DFT results

With CAM-B3LYP, we obtain for Cu₂SiO₃ (No. 36) (+1.6% biaxial strain parallel to (100), zero out-of-plane strain) a calculated energy band gap of 5.92 eV. Calculations on Ti₃MoCN (No. 38) with DFT (PBEsol) yield a calculated energy band gap of 0.00 eV. Calculations on Mg5ZnO6 (P-6m2) (-1% biaxial strain in the (11-20) plane) with TASK yield a calculated energy band gap of 4.48 eV. With HSE03+SOC, we obtain for the Ta-Ga-Al compound TaGa₂Al (No. 119) a calculated energy band gap of 0.00 eV. Calculations on MgZn2S3 (I-4m2) (+0.75% shear strain between [001] and [110]) with vdW-DF-cx yield a calculated energy band gap of 2.49 eV. With HISS, we obtain for barium antimonate (No. 12) a calculated energy band gap of 4.91 eV. Calculations on the Ti-In-Sn compound Ti₆InSn (No. 187) with HISS yield a calculated energy band gap of 0.00 eV. Calculations on the Ta-Ru-Pt compound TaRuPt₄ (No. 216) with DFT-LDA yield a calculated energy band gap of 0.00 eV. With hybrid DFT (HSE06), we obtain for GaPS2Se2 (P1) a calculated energy band gap of 2.89 eV. Calculations on yttrium indium aluminum nitride (YIn₂AlN₄) (No. 65) with WC yield a calculated energy band gap of 0.40 eV. With RS-DDH, we obtain for Hf₂N₂S (No. 71) a calculated energy band gap of 3.08 eV. With hybrid DFT (HSE06), we obtain for SrMgO2 (R-3m) a calculated energy band gap of 5.20 eV. With hybrid DFT (HSE06), we obtain for the Sr-Ag-Bi compound SrAgBi (No. 186) (in the unit cell of CaAgBi) a calculated energy band gap of 0.43 eV. With hybrid DFT (HSE06), we obtain for the Ba-Zn-In compound BaZn₃In (No. 107) a calculated energy band gap of 0.00 eV. Calculations on Ba2Ta2O7 (Cmcm) (at 20 GPa) with DFT (r2SCAN) yield a calculated energy band gap of 2.66 eV. With DFT (PBEsol), we obtain for titanium zirconium nitride (Ti₂Zr₄N₃) (No. 8) a calculated energy band gap of 0.00 eV. With hybrid DFT (HSE06), we obtain for SnIn₅Sb₃Te (No. 1) (uniaxial strain ∥ [010]: -1.2%) a calculated energy band gap of 0.25 eV. With hybrid DFT (HSE06), we obtain for titanium nitride (Ti₃N₂) (No. 167) (in the unit cell of Zr₃N₂) a calculated energy band gap of 0.00 eV. Calculations on bismuth oxyselenide (No. 139) with hybrid DFT (HSE06) yield a calculated energy band gap of 1.15 eV. Calculations on Ag2RhCu (P4mm) (on the lattice of Ir2RhCu) with DFT (r2SCAN) yield a calculated energy band gap of 0.00 eV. With WC, we obtain for ordered Sn₀.₈Ge₀.₂Se (No. 166) a calculated energy band gap of 0.00 eV. With DFT (r2SCAN), we obtain for Si₄S₇O (No. 1) (in the unit cell of Ge₄S₇O) a calculated energy band gap of 2.95 eV. Calculations on ordered Sn₀.₁₂₅Ge₀.₂₅Si₀.₆₂₅ (No. 111) (uniaxial strain ∥ [001]: +1%) with r2SCAN0 yield a calculated energy band gap of 1.47 eV. Calculations on beta-beryllium oxide with SOGGA11-X yield a calculated energy band gap of 11.50 eV. As measured, BeO (wurtzite, P63mc) has a band gap of 10.6 eV. Calculations on Ra₂NaO₆Br (No. 225) (under biaxial strain of -0.5% in the (001) plane) with hybrid DFT (HSE06) yield a calculated energy band gap of 2.85 eV. Calculations on γ''-Ni₃Nb (No. 139) (uniaxial strain ∥ [001]: -1%) with hybrid DFT (HSE06) yield a calculated energy band gap of 0.00 eV. Calculations on GaBAs₂ (No. 160) with DFT (r2SCAN) yield a calculated energy band gap of 0.60 eV. With DFT (PBEsol), we obtain for 3R-copper gallium oxide (uniaxial strain ∥ [0001]: +1.6%) a calculated energy band gap of 0.82 eV. In the lab, unstrained CuGaO2 (R-3m) shows a band gap of 2.55 eV (powder, optical absorption). Calculations on Rb2AgRhH6 (P-3m1) (-1.5% biaxial strain in the (0001) plane) with hybrid DFT (HSE06) yield a calculated energy band gap of 3.40 eV. With HSE12s, we obtain for the Mg-Ag-Cu compound MgAg₂Cu (No. 139) (under biaxial strain of +1.2% in the (110) plane) a calculated energy band gap of 0.00 eV. With HISS, we obtain for sodium lithium beryllium sulfide (Na₃LiBe₂S₄) (No. 8) a calculated energy band gap of 5.45 eV. Calculations on the La-Pt-Zn compound LaPt₄Zn (No. 65) with DFT-LDA yield a calculated energy band gap of 0.00 eV.